Computed values

When D022 TaGa3 (-1.2% equibiaxial strain in (001)) is calculated with r²SCAN, the volume per atom is 15 A^3/atom. Experiment gives unstrained TaGa3 (I4/mmm) a volume of 16.05 Å³/atom (diffraction).

We ran GGA-PBE on GaAl2Sb2As (space group I-4m2) and found that its elastic tensor component C13 is 38.40 GPa, its elastic tensor component C33 is 81.63 GPa, its elastic tensor component C44 is 40.08 GPa, its isotropic Poisson ratio (VRH) is 0.250, its Vickers hardness HV from an empirical formula is 4.846 GPa and its polycrystalline longitudinal sound velocity is 4.672 km s⁻¹.